PW91 run on rock-salt SnSe [Fm-3m], (001) surface, 14.9 Å film (remark: doubtful: the gap is so narrow that the bands may be crossed or inverted) finished: theoretical E_g^dir = 0.121 eV; vs experimental value: bulk SnSe (orthorhombic (GeS-type, Pnma)): smallest direct gap 1.07 eV (single crystal, 20 K, photoreflectance)
PBE run on Ti3CN2 [No. 164] finished: density of electronic states g(E) within roughly 0.4 eV on either side of the Fermi level = 0.364 states/eV per atom
PBE+D3 run on GeSSe [P3m1], sheet, 3 layers (remark: doubtful) finished: WF = 5.53 eV
PBE run on CrB-type SrSi [Cmcm], (100) surface, 7.2 Å film finished: theoretical electronic band gap = 0.00 eV
PBE run on HfZrN2 [No. 187] finished: length of lattice vector a = 3.173 Å, c = 5.473 Å, density = 10.36 g cm⁻³, average nearest-neighbor distance ⟨d_NN⟩ = 2.281 Å, separation of the closest pair of atoms = 2.276 Å
PBEsol run on B2 NiAl [Pm-3m], (110) surface, 10.1 Å film finished: WF = 4.85 eV; vs experimental value: work function 4.81 eV (CsCl structure (B2), (110) face, photoemission low-energy cutoff)
PBE run on PdAu [Pm-3m], (110) surface, 9.1 Å film finished: specific surface energy = 1.13 J/m²
optB86b-vdW run on (100)-oriented NbGa3 surface [No. 139], 9.4 Å film (remark: doubtful: it includes the strain energy of another functional's geometry) finished: specific surface energy = 1.76 J/m²
LDA run on SrMg2CS [P3m1], neutral S interstitial, 30-atom cell, from the pure elements (remark: doubtful: it includes the strain energy of another functional's geometry) finished: formation energy = -0.79 eV
PET-OMAD-S (machine-learned potential) run on (11-20)-oriented SrPbCl4 surface [No. 166], 10.0 Å film finished: specific surface energy = 0.21 J/m²
r2SCAN run on stannite-type Cu2HgSnSe4, neutral Se_Sn, 32-atom cell, from the pure elements finished: formation energy = 2.39 eV
r2SCAN run on TiTa2NbC4 [R3m], neutral Ta vacancy (site 2 of 2), 32-atom cell finished: average outward displacement of the defect's nearest neighbors = 0.047 Å, largest atomic shift in the host crystal = 0.096 Å
LDA run on HfPt2SSe5 [No. 8], 2D form, 2 layers (remark: doubtful: the cells may differ in a second way, such as a distortion that only some of them made, so their differences needn't come from the stated change) finished: valence band maximum below the vacuum level = 5.51 eV
B3LYP run on ScPb2NbO6 [No. 38] finished: theoretical electronic band gap = 4.28 eV; vs experimental value: ScPb2NbO6 (alloy, Pm-3m): band gap 3.2 eV (optical absorption edge)
PBEsol run on Pb3S2Se [No. 164] (remark: without LO-TO splitting) finished: ω_max(Γ) = 228 cm⁻¹
MACE-MPA-0 (machine-learned potential) run on Cd2Hg2TeSe3 [P3m1] finished: volume per atom = 32.2 A^3/atom
PBEsol run on (11-20)-oriented WC-type niobium nitride surface, 8.8 Å film finished: WF = 4.16 eV; vs experimental value: NbN (phase not stated): work function 3.92 eV
PBE run on (11-20)-oriented CoAg surface [No. 187], 5.4 Å film finished: WF = 4.27 eV
PW91 run on gold (Au) finished: volume per atom = 18.2 A^3/atom; vs experimental value: volume 16.96 Å³/atom (diffraction)
PBE run on In3AsP2 [P4mm] finished: length of lattice vector a = 3.996 Å, c = 8.595 Å, density = 5.823 g cm⁻³, average nearest-neighbor distance ⟨d_NN⟩ = 2.617 Å, average nearest-neighbor distance around In (CN = 6) = 2.895 Å
PBE run on Ru5Si3 [No. 55] finished: density of electronic states g(E) within roughly 0.4 eV on either side of the Fermi level = 0.749 states/eV per atom
LDA run on Ga4Al3BN4As4 [P3m1], Sb substituting for As (next to 3 Al and 1 Ga), 1 in 8 finished: density of electronic states g(E) within roughly 0.4 eV on either side of the Fermi level = 0.152 states/eV per atom
r2SCAN run on BaN2 [C2/c], (010) surface, 6.5 Å film finished: theoretical electronic band gap = 0.00 eV
PBE run on (110)-oriented beta-lithium aluminide surface, 9.0 Å film finished: average nearest-neighbor distance ⟨d_NN⟩ = 2.721 Å, film thickness measured between the outermost atomic centers = 7.133 Å, separation of the closest pair of atoms = 2.676 Å